Computed values

W6Os7 in R-3m by PET-OMat-S (machine-learned potential) -> shear modulus (Hill average) 97.61 GPa, Young's modulus (Hill average) 266.0 GPa, elastic constant C11 486.5 GPa, elastic constant C12 263.5 GPa, elastic constant C13 221.5 GPa, elastic constant C33 517.1 GPa
AgSb2F12 in P-1 by r²SCAN+D3(BJ) -> lattice constant a 5.078 Å, lattice constant b 5.427 Å, lattice constant c 8.603 Å, density 4.563 g/cm³, mean distance to the nearest neighbour 1.912 Å, shortest distance from Ag to its first shell of neighbours 2.115 Å [measured: a = 5.224, b = 5.467, c = 8.779 Å (single crystal, single-crystal X-ray diffraction, on the paper's own axes)]
Heusler UNi2In, under biaxial strain of +1.2% in the (001) plane by r2SCAN (remark: without LO-TO splitting) -> highest zone-center phonon frequency 161 cm⁻¹
Sr3Cr2N8 in R-3m by HLE17 -> spin polarisation near the Fermi level -100 %, largest spin moment on one atom 1.315 μB
Fe7Pt in Pmmm by vdW-DF-C09 -> density of states within about 0.2 eV of the Fermi level 0.869 states/eV per atom, spin polarisation near the Fermi level -1.83 %, largest spin moment on one atom 2.670 μB
W5Si3 in I4/mcm, at 12 GPa by OFR2 -> density of states within about 0.4 eV of the Fermi level 0.533 states/eV per atom
SbSO in I4/mmm, at 6 GPa by PBEsol -> density of states within about 0.2 eV of the Fermi level 0.109 states/eV per atom
Lu2SeO5 in Aem2 by rVV10 -> hole mass (harmonic mean over directions) 1.858 m_e
Ta4Co7Ag in R-3m, -3% uniaxial strain along [1-100] by HSE06 -> density of states within about 0.4 eV of the Fermi level 0.523 states/eV per atom, spin polarisation near the Fermi level 12.89 %, largest spin moment on one atom 2.098 μB
Cu2HgSnS2Te2 in Fmm2 by r2SCAN -> lattice constant a 8.383 Å, lattice constant b 8.403 Å, lattice constant c 11.65 Å, density 6.194 g/cm³, mean distance to the nearest neighbour 2.458 Å
C18H14O2Se2 in P-1, under biaxial strain of +3% in the (001) plane by HSE06+D3 -> theoretical band gap 1.46 eV
IrTe6Br3 in R-3c by LDA -> theoretical smallest direct gap 1.121 eV
Ru5CoNi in R3m by PET-OMat-S (machine-learned potential) -> shear modulus (Hill average) 139.1 GPa, Young's modulus (Hill average) 352.5 GPa, elastic constant C11 485.1 GPa, elastic constant C12 168.1 GPa, elastic constant C13 119.2 GPa, elastic constant C33 484.9 GPa
karrooite (MgTi2O5) in Cmcm, +3.6% shear strain between [010] and [100] by rigid-ion Morse (force field) -> energy relative to the unstrained cell 3.299 meV/atom, shear stress 2.519 GPa
TiAu2Al in P4/mmm by HSE06 -> net magnetic moment 0.28 μB per atom
Ba2Ag4InPb3 in P-4m2 by PET-OMAD-S (machine-learned potential) -> formation energy -0.27 eV per atom
SnSb2O6 in C2/c, -1.6% biaxial strain in the (001) plane by PBEsol -> theoretical band gap 0.00 eV
θ-Al2O3 in C2/m, uniaxial [100] strain of +1.2% by PBEsol -> mean electron effective mass 0.37 electron masses
Mn2PbAl in P4/mmm by MACE-MPA-0 (machine-learned potential) (remark: doubtful: it relaxed to a cell whose proportions differ from the given one's by over 8%) -> formation energy 0.19 eV per atom
Si2GeC3 in Cm, ordered, space group Cm, 33% unlike pairs by GAM (remark: doubtful: it includes the strain energy of another functional's geometry) -> formation energy 0.12 eV per atom
K2NbBr4I2 in I4/mmm by r2SCAN -> density of states within about 0.2 eV of the Fermi level 0.984 states/eV per atom
RbCd2Zn2As3 in P-4m2 by HSE06 -> theoretical smallest direct gap 1.008 eV
Sc2InGaN4 in Imm2 by WC (remark: doubtful: it includes the strain energy of another functional's geometry) -> energy relative to the Amm2 order -14.16 meV/atom
NaAgO2 in Cmcm by PBEsol -> theoretical smallest direct gap 0.959 eV
SrTiV2O8 in P-3m1 by PET-MAD-S 1.6+D3(BJ) (machine-learned potential) -> lowest optical phonon at the zone centre (negative if imaginary) -32.01 cm⁻¹
UPtSn in P-62m, uniaxial [1-100] strain of +1% by PBEsol -> volume 21.3 Å³ per atom [measured: unstrained UPtSn (F-43m): volume 24.14 Å³/atom (diffraction)]
CaMoSe4 in I4_1/a by PBEsol -> formation energy -0.64 eV per atom
HfPt2Se4Te2 in Cm by rev-vdW-DF2 -> density of states within about 0.2 eV of the Fermi level 0.233 states/eV per atom
Zr2TiS4Se2 in P3m1 by r²SCAN+D3(BJ) -> formation energy -1.64 eV per atom
PtLi in Pmmn by WC -> theoretical band gap 0.00 eV
MgCd5Se3Te3 in Pm by SevenNet-0 (machine-learned potential) -> lowest optical phonon at the zone centre (negative if imaginary) 28.55 cm⁻¹
SrPd4O8 in R-3m, under biaxial strain of +3% in the (0001) plane by r2SCAN -> lattice constant a 6.387 Å, lattice constant c 17.07 Å, density 5.297 g/cm³, mean distance to the nearest neighbour 2.101 Å, shortest distance from Pd to its first shell of neighbours 2.049 Å, longest distance from Pd to its first shell of neighbours 2.153 Å